DFT results

Crystal & Space group & measured & Functional & Result \\
\hline
BO$_6$TaTh & #63 & - & HSE & theoretical band gap 5.35 eV \\
BaLaCoO$_4$ & #4 & - & r2SCAN+U & volume 14.6 Å³ per atom \\
AgInTe2 & Cmmm & AgInTe2 (I-42d): volume 33.02 Å³/atom (diffraction) & r2SCAN+rVV10 & volume 35.4 Å³ per atom \\
Na$_2$SiO$_3$ (sodium metasilicate) & #36 & - & HSE & theoretical band gap 5.75 eV \\
La$_2$CuNiO$_6$ & #14 & - & r²SCAN & largest atomic moment 0.91 μB; magnetisation 0.06 T; size of the spin polarisation at Fermi level 21 % \\
Pd2InGa & Fm-3m & - & r²SCAN & density 10.24 g/cm³; energy above competing phases 93 meV/atom; cohesive energy 3.88 eV/atom; states at Fermi level 0.39 per eV per atom \\
Rb5Br7 & P2/m & - & r²SCAN & net moment 0.00 μB per atom \\
Ag$_2$MnSnSe$_4$ & #31 & - & GGA-PBE & energy of formation -0.29 eV per atom \\